DFT results

We ran vdW-DF3-opt2 on AlNi<sub>2</sub>Ta in Fm-3m and found that its a is 5.948 angstrom. When AlNi2Ta (Fm-3m) is measured, a = 5.96 Å.

We ran r2SCAN0 on lithiophilite (LMP) and found that its average volume per atom is 10.6 Å³ per atom. As measured, LiMnPO4 (Pnma) has a volume of 10.81 Å³/atom (diffraction).